First-principles data

With PW91, we obtain for a (110) film of Ga2Cu (about 10 Å thick, with Pt for the outermost Ga) a computed E_gap of 0.00 eV.

As measured, bulk InN (P63mc) has a band gap of 0.7 eV (photoluminescence). With DFT-PBEsol, we obtain for a wurtzite InN(10-10) slab in P63mc, hexagonal (film thickness 6.1 Å) a computed E_gap of 0.60 eV.

With DFT (LDA), we obtain for a HfTiN2(010) slab in Pmmn, orthorhombic (film thickness 6.6 Å) a computed E_gap of 0.00 eV.

With DFT-PBEsol, we obtain for a NiCu5(010) slab in C2/m, monoclinic (film thickness 5.4 Å) a computed E_gap of 0.00 eV.

With DFT-PBEsol, we obtain for a MnCoB2(100) slab in Pmn21, orthorhombic (film thickness 6.0 Å) a computed E_gap of 0.00 eV.

With DFT-PBEsol, we obtain for MgCdZn2O4 in P3m1 a computed E_gap of 0.54 eV.

Calculations on HfSiN2O in Cc, monoclinic with DFT-PBE yield a computed E_gap of 3.96 eV.

Calculations on the (010) surface of Ga3AlAs2P2 in Cm (5.9 Å film) with HSE06@PBE yield a computed E_gap of 1.03 eV.

Calculations on a CaMg2Sb2(0001) slab in P-3m1, trigonal (film thickness 14.9 Å) with HSE06@PBE yield a computed E_gap of 1.87 eV.

Experiment gives ZrO2 (phase not stated) a band gap of 5.6 eV (nominal reported gap). With PBE0@PBE, we obtain for ZrO2 in Pnma a computed E_gap of 6.92 eV.

Calculations on a (110)-oriented slab of InAs (thickness ~9 Å, Sb replacing the outermost As atoms) with DFT (LDA) yield a computed E_gap of 0.50 eV.

With DFT (r2SCAN), we obtain for NiZnAs2Te2 in Pmn21 a computed E_gap of 0.00 eV.